DFT results

| formula | space group | system | theory | remark | net moment [μB/atom] | experiment |
|---|---|---|---|---|---|---|
| Ba2MnCdO4 | P4/mmm | +2.4% biaxial strain in the (001) plane, other dimensions held | DFT (PBEsol) | - | 0.0 | - |
| NaTiSSe | No. 25 | (001) in-plane biaxial strain of +2% | DFT (LDA) | - | 0.2 | - |
| MnFe2Co2 | Fmmm | - | DFT (PBE) | - | 2.0 | - |
| W3Mo3Co7 | No. 160 | +3% [0001] uniaxial strain | DFT (LDA) | - | 0.1 | - |
| La3TiAl2O9 | No. 123 | - | DFT (PBE) | - | 0.0 | - |
| Sr2Mn6Si5 | I4/mmm | - | DFT (PBE) | - | 1.0 | - |
| MnRh2Ge | No. 225 | in the unit cell of MnCo2Ge | DFT (PBEsol) | - | 1.1 | unstrained MnRh2Ge (L2_1, Fm-3m): saturation moment per atom 1.07 μB |
| SrFePt | No. 74 | -1.2% [100] uniaxial strain | DFT (PBE) | - | 0.9 | - |
| Pd2NiCu2 | No. 123 | - | DFT (PBE) | - | 0.2 | - |
| CoNi2Cu3 | No. 8 | - | DFT (PBEsol) | - | 0.4 | - |
| paraelectric hexagonal YMnO3 | P63/mmc | - | rSCAN | - | 0.8 | YMnO3 (hexagonal, P63cm): saturation moment per atom 0.04 μB (in a saturating field, average per Mn over oxygen-deficient strained film on Al2O3 with coexisting ferromagnetic and antiferromagnetic regions, SQUID magnetometry) |
| Mo2IrCo | No. 156 | - | DFT (PBEsol) | - | 0.2 | - |
| tetragonal PbVO3 | - | AFM stacking of FM (110) layers | PBE+D3(BJ) | - | 0.0 | - |
| PtFe | R-3m | -3% biaxial strain in the (0001) plane, other dimensions held | DFT (PBEsol) | not the ground state | 0.0 | unstrained PtFe (P4/mmm): saturation moment per atom 1.7 μB (magnetization) |
| GdGa3O6 | R3 | - | DFT (r2SCAN) | - | 0.7 | - |
| CoAgCu6 | P4/mmm | -3% biaxial strain in the (001) plane, other dimensions held | DFT (PBE) | - | 0.1 | - |